Simulation summary

Calculations on CaCd2P2 (11-20) (P-3m1, No. 164) (8.5 Å film) with LAK (remark: doubtful: it includes the strain energy of another functional's geometry) yield a specific surface energy of 0.81 J m⁻².

With PBEsol, we obtain for rutile germanium oxide (110) (6.3 Å film) a VBM depth below vacuum of 8.08 eV.

With PBEsol, we obtain for Sn2SSe (11-20) (R-3m, No. 166) (4.1 Å film) a VBM depth below vacuum of 4.86 eV.

With SCAN, we obtain for In2SeS (P4/mmm, No. 123) a calculated electronic band gap of 0.00 eV.

Calculations on a neutral Se interstitial in Cd3Hg3Se5Te (P3m1, No. 156) (36-atom cell, from the pure elements) with PW91 (remark: doubtful: it includes the strain energy of another functional's geometry) yield a formation energy E_f of 1.20 eV.

Calculations on Nb substituting for Sn in CsRbSnI6 (F-43m) (1 in 4) with PBE0 yield a net μ_spin per cell of 1 Bohr magnetons and a largest local spin magnetic moment μ_spin of 0.097 Bohr magnetons.

Calculations on WMoSeTe3 (P3m1, No. 156) with LDA (remark: doubtful: it includes the strain energy of another functional's geometry) yield an E_form of -0.27 eV/atom.

Calculations on SiGe3 (11-20) (P3m1, No. 156) (8.0 Å film, hydrogen-capped) with PBE yield a VBM depth below vacuum of 4.74 eV.

Calculations on Nb4CN3 (Pm-3m, No. 221) with PBE yield an E_form of -0.91 eV/atom.

Calculations on indium(II) telluride (Pnnm, No. 58) with PBE yield a cell volume per atom of 33.6 Å^3/atom. In the lab, InTe (Fm-3m) shows a volume of 29.22 Å³/atom (diffraction).

With PBEsol, we obtain for F substituting for O (site 1 of 3) in Te2GeO6 (P21/c) (8.33% F) a net μ_spin per cell of 1 Bohr magnetons.

Calculations on Hf2ZrTiN4Br4 (Fmm2, No. 42) with SCAN yield a calculated electronic band gap of 1.74 eV.